DFT results

formula & symmetry & system & method & remark & result & observed \\
\hline
Xe & Im$\bar{3}$m, No. 229 & - & rVV10 & - & electron band mass 0.36 m_e & - \\
Rb2NaFeBr6 & Fm-3m & - & hybrid DFT (HSE06) & not the ground state & formation energy per atom -1.47 eV per atom & - \\
Nb$_{4}$Ru$_{5}$Ag & C2/m, No. 12 & - & r²SCAN+rVV10 & - & volume per atom 15.6 Å³ per atom & - \\
NbMnRhAl & F-43m & - & r²SCAN+rVV10 & - & formation energy per atom -0.50 eV per atom & - \\
ordered Ca$_{0.5}$Sr$_{0.5}$O$_{2}$ & C2/m, No. 12 & at 12 GPa & DFT-PBEsol & - & volume per atom 11.5 Å³ per atom & - \\
TaTi$_{3}$C$_{2}$Si$_{2}$ & Pmm2, No. 25 & - & DFT (r2SCAN) & - & formation energy per atom -0.37 eV per atom & - \\
SrMgNi$_{4}$Sn$_{2}$ & R$\bar{3}$m, No. 166 & - & DFT (r2SCAN) & - & volume per atom 17.7 Å³ per atom & - \\
BaMoSe$_{3}$ & P6$_{3}$/mmc, No. 194 & - & LAK & - & calculated VBM–CBM gap 0.00 eV & - \\
PdCo$_{2}$PtIn$_{2}$ & P3m1, No. 156 & - & PET-OMat-S (machine-learned potential) & without LO-TO splitting & maximum zone-center phonon frequency (no LO-TO splitting) 190 cm⁻¹ & - \\
TaRu & P4/mmm, No. 123 & at 12 GPa & hybrid DFT (HSE06) & - & calculated VBM–CBM gap 0.00 eV & - \\
fluorite-type PbO$_{2}$ & - & - & r²SCAN+D3(BJ) & - & DOS near E$_{F}$ (about ±0.2 eV) 0.254 states/eV per atom; average Fermi velocity 2.117 10⁵ m/s & - \\
Ag$_{2}$ZnGeSe$_{3}$Te & Ama2, No. 40 & - & DFT-PBEsol & - & DOS near E$_{F}$ (about ±0.4 eV) 0.390 states/eV per atom; total-energy difference E − E(ordered Cm) 34.01 meV/atom & - \\
211 MAX phase Zr$_{2}$AlC & - & - & DFT (r2SCAN) & - & volume per atom 17.4 Å³ per atom & - \\
Na$_{2}$InGaS$_{4}$ & Amm2, No. 38 & - & hybrid DFT (HSE06) & - & calculated VBM–CBM gap 2.67 eV & - \\
HfTi3Se8 & C2/m & +0.75% biaxial strain in the (001) plane & DFT-PBEsol & - & volume per atom 21.8 Å³ per atom & - \\
V2Fe3Sn3 & Pmmm & - & SevenNet-0 (machine-learned potential) & without LO-TO splitting & maximum zone-center phonon frequency (no LO-TO splitting) 229 cm⁻¹ & - \\
K$_{3}$Ag$_{3}$SbAs & R3m, No. 160 & at 6 GPa & GW (G0W0 from HSE06) & - & calculated VBM–CBM gap 1.43 eV & - \\
TaFe$_{2}$ & Fd$\bar{3}$m, No. 227 & - & DFT (r2SCAN) & - & total magnetic moment per atom 1.39 μB/atom & - \\
ZrV$_{2}$C & Cmcm, No. 63 & - & rev-vdW-DF2 & - & formation energy per atom -0.36 eV per atom & - \\
Mg$_{4}$Rh$_{2}$IrAu & R$\bar{3}$m, No. 166 & - & DFT-PBEsol & - & DOS near E$_{F}$ (about ±0.2 eV) 0.382 states/eV per atom & - \\
Fe5Si & P-3m1 & - & DFT-PBEsol & - & min. optical phonon freq. at Γ (imag. as negative) 199.5 cm⁻¹ & - \\
BaCo$_{2}$Si$_{2}$ & I4/mmm, No. 139 & - & DFT-PBEsol & - & density ρ 5.761 g/cm3; mean nearest-neighbour (NN) spacing 2.447 Å; unit-cell edge length a 3.880 Å; unit-cell parameter c 11.92 Å; average Si-site bond length (4 nearest neighbors) 2.227 Å & - \\
AgBiTe$_{2}$ & R$\bar{3}$m, No. 166 & starting from the R$\bar{3}$m structure & DFT-PBEsol & - & volume per atom 28.0 Å³ per atom & AgBiTe2 (P-3m1): volume 29.89 Å³/atom (diffraction) \\
YRhC & P4$_{2}$/mmc, No. 131 & keeping the YCoC lattice & hybrid DFT (HSE06) & - & single-crystal elastic constant C33 176.2 GPa; single-crystal elastic constant C44 48.50 GPa; Poisson's ratio (Hill) 0.325; longitudinal acoustic velocity (polycrystalline average) 6.097 km/s; transverse sound velocity v$_{t}$ of the polycrystalline aggregate 3.106 km/s; Debye temperature derived from elastic moduli 414.0 K & - \\
PdTe & Fm$\bar{3}$m, No. 225 & - & optB88-vdW & - & volume per atom 22.8 Å³ per atom & PdTe (P63/mmc): volume 21.17 Å³/atom (diffraction) \\
OsAsP & P2/m, No. 10 & - & WC & doubtful: it includes the strain energy of another functional's geometry & formation energy per atom -0.36 eV per atom & - \\
Ba$_{2}$ScNbO$_{6}$ & Amm2, No. 38 & under biaxial strain of -1.5% in the (010) plane & DFT-PBEsol & doubtful & hole effective mass (harmonic mean over directions) 0.823 m_e & - \\
V$_{2}$MoSe$_{6}$ & P$\bar{6}$m2, No. 187 & under uniaxial strain of -1% in the [11$\bar{2}$0] direction & hybrid DFT (HSE06) & - & largest on-site spin moment 1.269 μB & - \\
Sc$_{4}$Li$_{4}$Te$_{7}$Se & R3m, No. 160 & - & PET-OMAD-S (machine-learned potential) & without LO-TO splitting & maximum zone-center phonon frequency (no LO-TO splitting) 277 cm⁻¹ & - \\
PbGe$_{2}$SSe$_{2}$ & Imm2, No. 44 & - & LAK & - & threshold energy for strong absorption (10 per micrometer) 1.796 eV; optical reflectance for 589 nm light 43.74 %; real part of the complex refractive index at 589 nm 4.270; k at 589 nm 1.609; real part of the complex refractive index at 193 nm 1.141; k at 193 nm 2.266 & - \\
Nb$_{6}$NiPt & Pm$\bar{3}$, No. 200 & - & SevenNet-l3i5 (machine-learned potential) & - & G$_{VRH}$ 47.30 GPa; VRH Young's modulus 131.4 GPa; single-crystal elastic constant C11 302.4 GPa; single-crystal elastic constant C12 143.9 GPa; single-crystal elastic constant C44 33.03 GPa; Poisson's ratio (Hill) 0.389 & - \\
YCd$_{2}$Al$_{2}$ & I4/mmm, No. 139 & - & DFT (r2SCAN) & - & DOS near E$_{F}$ (about ±0.2 eV) 0.220 states/eV per atom & - \\